DFT results

Formula  Space group  Functional  Result  experimental value
rhombohedral Bi4Ca12K3Se3Br9  R32  r2SCAN meta-GGA  formation energy from the elements -1.8 eV/atom  -
tetragonal barium peroxide  -  r2SCAN+rVV10  volume 16 Å3/atom  volume = 16.33 Å³/atom (diffraction)